Computed values

[r2SCAN meta-GGA] β-Si3N4 (P63/m): lattice parameter along the a axis = 7.606 Å, c-axis length = 2.906 Å, density = 3.201 g/cm³, ⟨d_NN⟩ = 1.732 Å, shortest bond length from Si to its first coordination sphere = 1.729 Å, longest Si bond length in the first coordination shell = 1.736 Å; vs measured: a = 7.608, c = 2.911 Å (β), density 3.2 g/cm³ (ceramic, hot-pressed, >95% Si3N4)
[r2SCAN meta-GGA] GaAl2N3 (Immm), -1.5% biaxial strain in the (010) plane: lattice parameter along the a axis = 2.856 Å, b lattice parameter = 4.158 Å, c-axis length = 8.575 Å, density = 5.404 g/cm³, ⟨d_NN⟩ = 2.003 Å, shortest bond length from Ga to its first coordination sphere = 2.057 Å
[r2SCAN meta-GGA] In3GaP2Sb2 (C2, monoclinic): lattice parameter along the a axis = 13.54 Å, b lattice parameter = 6.133 Å, c-axis length = 6.120 Å, density = 5.244 g/cm³, ⟨d_NN⟩ = 2.528 Å, lattice angle β of the conventional cell = 116.3 deg
[DFT (PBEsol)] beta-YDS: lattice parameter along the a axis = 6.854 Å, b lattice parameter = 8.966 Å, c-axis length = 4.740 Å, density = 4.030 g/cm³, ⟨d_NN⟩ = 1.746 Å, lattice angle β of the conventional cell = 101.8 deg; vs measured: a = 6.873, b = 8.97, c = 4.718 Å (298 K, on the paper's own axes), density 4.02 g/cm³ (β, theoretical (X-ray) density)
[r2SCAN meta-GGA] MgZnO2 (P4/mmm, tetragonal), +3% uniaxial strain parallel to [110]: lattice parameter along the a axis = 3.033 Å, c-axis length = 4.200 Å, density = 5.234 g/cm³, ⟨d_NN⟩ = 2.100 Å, shortest bond length from O to its first coordination sphere = 2.100 Å, longest O bond length in the first coordination shell = 2.185 Å
[HSE06 hybrid DFT] HfTi2GeO8 (Imm2, orthorhombic): lattice parameter along the a axis = 6.465 Å, b lattice parameter = 6.542 Å, c-axis length = 6.007 Å, density = 6.206 g/cm³, ⟨d_NN⟩ = 1.922 Å
[r2SCAN meta-GGA] Co3NiMn4 (Im-3m, cubic): lattice parameter along the a axis = 5.722 Å, density = 8.069 g/cm³, ⟨d_NN⟩ = 2.478 Å
[DFT (PBEsol)] hexagonal yttrium(III) oxide (P-3m1, trigonal): lattice parameter along the a axis = 3.635 Å, c-axis length = 5.780 Å, density = 5.670 g/cm³, ⟨d_NN⟩ = 2.256 Å; vs measured: Y2O3 (Ia-3): density 5.01 g/cm³ (theoretical density)
[rVV10] vanadium(IV) telluride (P-3m1, trigonal): lattice parameter along the a axis = 3.753 Å, c-axis length = 6.541 Å, density = 6.373 g/cm³, ⟨d_NN⟩ = 2.742 Å, shortest bond length from Te to its first coordination sphere = 2.742 Å, longest Te bond length in the first coordination shell = 2.742 Å; vs measured: a = 3.689, c = 6.405 Å (CdI2 type)
[r2SCAN meta-GGA] CdHg2Zn2Se5 (R3m, rhombohedral): lattice parameter along the a axis = 4.204 Å, c-axis length = 52.09 Å, density = 6.494 g/cm³, ⟨d_NN⟩ = 2.550 Å, shortest bond length from Se to its first coordination sphere = 2.441 Å, longest Se bond length in the first coordination shell = 2.651 Å
[r2SCAN meta-GGA] ε-Cu3Sn (Pmmn, orthorhombic): lattice parameter along the a axis = 4.280 Å, b lattice parameter = 5.477 Å, c-axis length = 4.788 Å, density = 9.153 g/cm³, ⟨d_NN⟩ = 2.609 Å; vs measured: a = 4.32, b = 5.49, c = 4.74 Å (diffraction, on the paper's own axes), density 8.9 g/cm³ (orthorhombic Cu3Ti type)
[r2SCAN meta-GGA] InTaSe4 (P2/c), +1% uniaxial strain along [100]: lattice parameter along the a axis = 6.030 Å, b lattice parameter = 7.655 Å, c-axis length = 6.527 Å, density = 6.753 g/cm³, ⟨d_NN⟩ = 2.563 Å, shortest bond length from In to its first coordination sphere = 2.668 Å
[r2SCAN meta-GGA] TaP (I41md), -2.4% uniaxial strain along [110]: lattice parameter along the a axis = 3.282 Å, c-axis length = 11.55 Å, density = 11.32 g/cm³, ⟨d_NN⟩ = 2.491 Å, shortest bond length from Ta to its first coordination sphere = 2.491 Å, longest Ta bond length in the first coordination shell = 2.543 Å; vs measured: unstrained TaP (NbAs type, I41md): density 10.9 g/cm³; unstrained TaP (body-centred tetragonal, non-centrosymmetric, I41md): a = 3.32, c = 11.34 Å (single crystal, 300 K, x-ray diffraction)
[r2SCAN meta-GGA] CaMg2Bi2 (P-3m1, trigonal), under 1 GPa: lattice parameter along the a axis = 4.712 Å, c-axis length = 7.632 Å, density = 5.734 g/cm³, ⟨d_NN⟩ = 2.974 Å, shortest bond length from Ca to its first coordination sphere = 3.286 Å, longest Ca bond length in the first coordination shell = 3.286 Å; vs measured: CaMg2Bi2 (Al2CaSi2 type, P-3m1) at ambient pressure: density 5.8 g/cm³ (direct density measurement); CaMg2Bi2 (CaAl2Si2 type, trigonal, P-3m1) at ambient pressure: a = 4.733, c = 7.678 Å (300 K, neutron powder diffraction)
[r2SCAN meta-GGA] Cs2SrZn2S4 (C2/m, monoclinic): lattice parameter along the a axis = 15.92 Å, b lattice parameter = 4.121 Å, c-axis length = 8.221 Å, density = 4.010 g/cm³, ⟨d_NN⟩ = 2.652 Å, lattice angle β of the conventional cell = 109.9 deg
[r2SCAN meta-GGA] Li3Sb (Fm-3m): lattice parameter along the a axis = 6.532 Å, density = 3.398 g/cm³, ⟨d_NN⟩ = 2.828 Å, shortest bond length from Sb to its first coordination sphere = 2.828 Å, longest Sb bond length in the first coordination shell = 2.828 Å; vs measured: a = 6.572 Å (β, BiF3 type, low-temperature phase, below 923 K), density 3.29 g/cm³ (β)
[r2SCAN meta-GGA] BaAuSn (P63/mmc), +0.75% biaxial strain in the (11-20) plane: lattice parameter along the a axis = 4.732 Å, c-axis length = 10.08 Å, density = 7.761 g/cm³, ⟨d_NN⟩ = 3.043 Å, shortest bond length from Ba to its first coordination sphere = 3.692 Å, longest Ba bond length in the first coordination shell = 3.740 Å
[r2SCAN meta-GGA] WPtNi (I4mm, tetragonal): lattice parameter along the a axis = 2.728 Å, c-axis length = 11.10 Å, density = 17.59 g/cm³, ⟨d_NN⟩ = 2.608 Å
[r2SCAN meta-GGA] ScSnTe (P4/nmm, tetragonal), under 2 GPa: lattice parameter along the a axis = 4.056 Å, c-axis length = 8.945 Å, density = 6.572 g/cm³, ⟨d_NN⟩ = 2.956 Å, shortest bond length from Sc to its first coordination sphere = 2.999 Å, longest Sc bond length in the first coordination shell = 3.210 Å
[r2SCAN meta-GGA] MgCd3O4 (P-43m, cubic): lattice parameter along the a axis = 4.938 Å, density = 5.870 g/cm³, ⟨d_NN⟩ = 2.061 Å
[r2SCAN meta-GGA] YCoIn5 (P4/mmm, tetragonal): lattice parameter along the a axis = 4.544 Å, c-axis length = 7.455 Å, density = 7.787 g/cm³, ⟨d_NN⟩ = 2.837 Å; vs measured: a = 4.551, c = 7.433 Å
[r2SCAN meta-GGA] gallium(III) antimonide, under 3 GPa: lattice parameter along the a axis = 6.032 Å, density = 5.794 g/cm³, ⟨d_NN⟩ = 2.612 Å, shortest bond length from Ga to its first coordination sphere = 2.612 Å, longest Ga bond length in the first coordination shell = 2.612 Å, ΔV/V_0 = -4.849 %; vs measured: GaSb (F-43m) at ambient pressure: density 5.6137 g/cm³ (single crystal, 298 K); GaSb (cubic, F-43m) at ambient pressure: a = 6.09 Å (single crystal)
[r2SCAN meta-GGA] NaSr2InI2Br4 (P1, triclinic), under 0.5 GPa: lattice parameter along the a axis = 7.685 Å, b lattice parameter = 8.022 Å, c-axis length = 8.204 Å, density = 3.831 g/cm³, ⟨d_NN⟩ = 3.048 Å, shortest bond length from Br to its first coordination sphere = 2.929 Å
[r2SCAN meta-GGA] SrPd2Al3 (P6/mmm): lattice parameter along the a axis = 5.577 Å, c-axis length = 4.197 Å, density = 5.601 g/cm³, ⟨d_NN⟩ = 2.741 Å